According to r2SCAN, Mg2Ga (space group P-62c) (at 8 GPa) has a volume per atom of 17.5 Å^3/atom. Measurements on Mg2Ga (P-62c) at ambient pressure find a volume of 20.15 Å³/atom (diffraction).
At the GFN1-xTB (tight binding) level, In3AlP3As (space group P3m1, trigonal) (biaxially strained by -1.5% in the (0001) plane) shows a strain energy of 4.270 meV/atom and an average of the two in-plane principal stresses (tension taken as positive) of -1.797 GPa.
According to LDA, Mg3HgZnS5 (space group R3m, rhombohedral) has an effective mass of electrons of 0.17 m_e.
According to PET-OMat-S (machine-learned potential), Nb3Zr3VBi2 (space group P-62m) has a ΔEf of -0.11 eV per atom.